{"compound": "CoNiSi4", "space_group": "P4/mmm, tetragonal", "system": "(001) plane strained biaxially by +1.5%", "method": "GGA-PBEsol", "strain normal to the (001) plane [%]": -1.617}
{"compound": "InBSbAs", "space_group": "P3m1, trigonal", "method": "HSE", "computed band gap [eV]": 0.00}
{"compound": "Ga2AlP3", "space_group": "P3m1, trigonal", "system": "(11-20) plane strained biaxially by +1%", "method": "GGA-PBE", "energy relative to the unstrained cell [meV/atom]": 2.095, "mean in-plane stress, positive in tension [GPa]": 1.694}
{"compound": "C15 ZrZn2", "experiment": "density 7.16 g/cm³ (cubic), a = 7.396 Å (C15 Cu2Mg type)", "method": "GGA-PBEsol", "density [g/cm³]": 7.622, "mean distance to the nearest neighbour [Å]": 2.725, "lattice constant a [Å]": 7.287, "mean distance from the Zr site to its 16 nearest neighbours [Å]": 3.055}
{"compound": "BaSr3F8", "space_group": "C2/m", "method": "GGA-PBEsol", "lattice constant a [Å]": 13.73, "lattice constant b [Å]": 4.141, "lattice constant c [Å]": 7.187, "density [g/cm³]": 4.555, "mean distance to the nearest neighbour [Å]": 2.504, "β of the conventional cell [°]": 99.88}
{"compound": "Mn3RhN", "space_group": "Pm-3m, cubic", "method": "GGA-PBEsol", "remark": "doubtful", "computed band gap [eV]": 0.00}
{"compound": "Sc4InAlN6", "space_group": "Cm, monoclinic", "system": "strained +1.8% in shear between [100] and [010]", "method": "GGA-PBEsol", "hole mass (harmonic mean over directions) [m_e]": 0.694, "energy relative to the unstrained cell [meV/atom]": 1.238, "shear stress [GPa]": 2.008}
{"compound": "hcp zinc", "space_group": "P63/mmc, hexagonal", "method": "GGA-PBE", "remark": "doubtful", "density of states within about 0.2 eV of the Fermi level [states/eV per atom]": 0.184, "mean Fermi velocity [10⁵ m/s]": 14.80}
{"compound": "La2Au4AgPb", "space_group": "R-3m, rhombohedral", "method": "MACE-MPA-0 (machine-learned potential)", "energy of formation [eV/atom]": -0.63}
{"compound": "D022 TaPd3", "experiment": "volume 15.01 Å³/atom (diffraction)", "method": "r2SCAN+rVV10", "volume [Å³/atom]": 15.1}
{"compound": "Al6P3As2Sb", "space_group": "C2, monoclinic", "system": "strained +1.2% in shear between [010] and [001]", "method": "GFN1-xTB (tight binding)", "energy relative to the unstrained cell [meV/atom]": 0.414, "shear stress [GPa]": 0.504}
{"compound": "CoAgSi2", "space_group": "Pmc21, orthorhombic", "system": "(100) plane strained biaxially by -3%", "method": "MACE-MPA-0 (machine-learned potential)", "remark": "doubtful: it relaxed to a cell whose proportions differ from the given one's by over 8%", "volume [Å³/atom]": 13.9}